{"formula": "GeO2", "sg": "Ama2", "xc": "DFT (PBEsol)", "remark": "without LO-TO splitting", "top zone-centre optical mode [cm⁻¹]": 915, "experiment": "GeO2 (rutile-type, P42/mnm): highest zone-centre phonon = 873 cm⁻¹ (300 K, micro-Raman spectroscopy)"}
{"formula": "Mo5V3", "sg": "P4/mmm, tetragonal", "xc": "HSE12s+SOC", "remark": "doubtful: the average over energy may be far from the value at the Fermi level itself, and can even change the other way", "DOS within ~0.2 eV of E_F [states/eV per atom]": 0.476}
{"formula": "TiZrGe", "sg": "P4/nmm, tetragonal", "xc": "DFT (PBEsol)", "resistivity ρ at 300 K [μΩ-cm]": 35}
{"formula": "InLaSi", "sg": "P6_3/mmc, hexagonal", "xc": "DFT (PBEsol)", "lowest Γ-point phonon frequency excluding acoustic modes (imaginary reported as negative) [cm⁻¹]": -52.84}